Formula; Symmetry; Case; Theory; Remark; Result; experiment
rhombohedral AgScSeTe; R-3m, no. 166; at 1.5 GPa; MACE-MPA-0 (machine-learned potential); -; V/N 25 Å^3/atom; -
triclinic Br2ClIn; P1, no. 1; -; GAM; doubtful: it includes the strain energy of another functional's geometry; heat of formation -0.9 eV atom⁻¹; -
SrCu2GeP; I4mm; on the lattice of SrPd2GeP; HSE06 hybrid DFT; -; theoretical band gap 0.0 eV; -
cubic La4SSe3; Pm-3m, no. 221; constrained to the Y4Se3S lattice; r2SCAN meta-GGA; doubtful: the k-mesh, or the interpolation on it, may be too coarse; DOS within ~0.2 eV of EF 0.419 states/eV per atom; -
orthorhombic CdSe2TeZn2; Cmc21, no. 36; -; DFT (PBEsol); -; "harmonic mean of the directional hole effective masses 0.205 m0; Voigt–Reuss–Hill shear modulus 21.51 GPa; aggregate Young's modulus Y (VRH) 57.11 GPa; VRH Poisson's ratio 0.328; longitudinal sound velocity vl (polycrystalline) 3.850 km/s"; -
rhombohedral BaBr3H3O3Sr2; R3, no. 146; -; r²SCAN+D4; -; V/N 20 Å^3/atom; -
tetragonal LaNi2P2; I4/mmm, no. 139; -; PET-OMat-S (machine-learned potential); -; V/N 16 Å^3/atom; volume = 15.47 Å³/atom (diffraction)
rhombohedral tin(IV) selenide (SnSe2); R-3m, no. 166; -; rVV10; -; V/N 28 Å^3/atom; SnSe2 (P-3m1): volume = 25.64 Å³/atom (diffraction)
trigonal Ca2In2S5; P-3m1, no. 164; -1.6% (0001) biaxial strain; rVV10; -; "elastic strain energy 3.804 meV atom⁻¹; average in-plane stress (σxx + σyy)/2 (tensile > 0) -1.520 GPa"; -
trigonal Pt5Se6Te4; P3m1, no. 156; -; optB88-vdW; -; theoretical band gap 0.0 eV; -
tetragonal Be2CdMgSe4; I-4, no. 82; -; DFT (PBEsol); -; ε(0) 9; -
trigonal O6Rb4SSe; P3m1, no. 156; -; r²SCAN+D3(BJ); -; CBM effective mass 2.15 m0; -
Zr2CuSn; P4/mmm; -; HSE12s; -; theoretical band gap 0.0 eV; -
PbSi6C; P3m1; -; AM05; doubtful: it includes the strain energy of another functional's geometry; heat of formation 0.4 eV atom⁻¹; -
orthorhombic Li2MgRb2Se4Zn; C222, no. 21; -; DFT (PBEsol); -; "lowest zone-centre optic mode frequency (negative when imaginary) 56.56 1/cm; average electronic part of the relative permittivity 4.758; n∞ (orientational average) 2.181"; -
rhombohedral AlAs3Ga4P2; R3m, no. 160; -3% (0001) biaxial strain; HSE06 hybrid DFT; without LO-TO splitting; ω_max(Γ) 450 1/cm; -
AlB2-type vanadium diboride; P6/mmm, no. 191; shear strain of +1.5% between the [0001] and [1-100] directions; HSE06 hybrid DFT; -; "DOS within ~0.2 eV of EF 0.302 states/eV per atom; mean magnitude of the group velocity on the Fermi surface 6.214 10⁵ m/s; elastic strain energy 1.377 meV atom⁻¹; shear stress σs 3.836 GPa"; -
Ca2Au3Si; R-3m; -; vdW-DF2; -; V/N 23 Å^3/atom; -
cubic MoTi2Zn; Fm-3m, no. 225; -; DFT (PBEsol); -; "VRH Poisson's ratio 0.372; longitudinal sound velocity vl (polycrystalline) 5.555 km/s; transverse sound velocity vt of the polycrystalline aggregate 2.506 km/s; elastic-constant Debye temperature TD 340.3 K"; -
Rb2AgBi; Cmcm; -; HSE06 hybrid DFT; -; theoretical direct gap Eg,dir 1.250 eV; -
trigonal Ir3Si2; P-3m1, no. 164; -; DFT (PBEsol); -; B0 267 GPa; -
Pb4Zn2S3Se3; P3m1; -; DFT-LDA; -; harmonic mean of the directional hole effective masses 0.576 m0; -
orthorhombic GeIrSr2; Amm2, no. 38; -; DFT (PBEsol); without LO-TO splitting; ω_max(Γ) 253 1/cm; -
antiperovskite copper palladium nitride; -; -; DFT (PBEsol); -; V/N 11 Å^3/atom; -
AlSiCN; P3m1; -; HSE06 hybrid DFT; -; theoretical band gap 4.4 eV; -
cubic Mg2Se4Si; Fd-3m, no. 227; -; r²SCAN+D3(BJ); doubtful; "average electronic part of the relative permittivity 7.011; n∞ (orientational average) 2.648"; -
monoclinic As2BrClMg2S4; Cm, no. 8; -; DFT (PBEsol); -; "lowest zone-centre optic mode frequency (negative when imaginary) 49.19 1/cm; average electronic part of the relative permittivity 7.330; n∞ (orientational average) 2.707"; -
tetragonal Ag2CuPS4; I-4, no. 82; -; PET-OMAD-S (machine-learned potential); without LO-TO splitting; ω_max(Γ) 468 1/cm; -
orthorhombic Hf2NTa; Cmmm, no. 65; constrained to the Hf2ZrN lattice; HISS; doubtful; mean magnitude of the group velocity on the Fermi surface 5.029 10⁵ m/s; -
rhombohedral HgPb3STe3; R3m, no. 160; -; PBE0; -; theoretical direct gap Eg,dir 1.573 eV; -
orthorhombic CuRuW2; Cmmm, no. 65; -; SOGGA11; -; heat of formation 0.2 eV atom⁻¹; -
cubic AuCaSr3; Pm-3m, no. 221; -; r2SCAN meta-GGA; -; theoretical band gap 0.0 eV; -